LiCu2Si in Fm-3m, compare: mixture | RPBE against the same mixture relaxed again | E_RPBE(compound) − E_RPBE(competing-phase mixture) 4 meV per atom
UMoC2(011) slab in Pnma | GGA-PBEsol | γ_surf 3.0 J m⁻²
Y3GeSe2 in Immm | r²SCAN+rVV10 | ΔEf -1.8 eV atom⁻¹
Mg2ZnAs2 in P3m1 | r²SCAN+rVV10 | mean atomic volume 20 Å³/atom
CuHg2GaSe4 in I-4 | r²SCAN+rVV10 | modulus of elasticity in shear 20 GPa | Young's modulus (Y) 54 GPa
Tl2TeO3 in P21/c | an optimally tuned hybrid with spin-orbit coupling | computed band-gap energy 3.3 eV
ScZrN2 in P4/mmm | r²SCAN | ΔEf -2.1 eV atom⁻¹
Cr3Si-type Mo3Pt | r²SCAN+rVV10 | ΔEf -0.1 eV atom⁻¹
ordered InSb0.75As0.25 in P-43m, Cd(In) defect | the study of a defect (r²SCAN+rVV10, against HSE06's band edges) | defect formation enthalpy at mid-gap EF under the growth conditions most favourable to the defect 0.44 eV
C6O3N6 in P63/m | r²SCAN+rVV10 | modulus of elasticity in shear 4 GPa | Young's modulus (Y) 11 GPa
CoTaTe3 in P21/m | r²SCAN+rVV10 (remark: the magnetic order is undecided) | maximum magnetic moment on an individual atom 1.62 μB | saturation magnetization 0.00 T | magnitude of the spin polarization at the Fermi level 0.00 % | ferromagnetic stabilization energy relative to the lowest competing magnetic order -3 meV per magnetic atom
ZnSe | HSE | mean atomic volume 23 Å³/atom [experiment: volume 22.55 Å³/atom (diffraction)]
Zr31AgGa16 in Fmm2 | r²SCAN | mass density 6.91 g/cm3 | formation energy ΔEcp relative to the most competing phases 26 meV per atom | atomisation energy per atom 5.18 eV atom⁻¹ | DOS at EF 0.79 per eV per atom
ThPb(116) slab in I41/amd | r²SCAN | WF 3.4 eV
HfVSi in P4/nmm | r²SCAN | K0 171 GPa
La5IrPb2(201) slab in Pbam | r²SCAN+rVV10 | WF 3.1 eV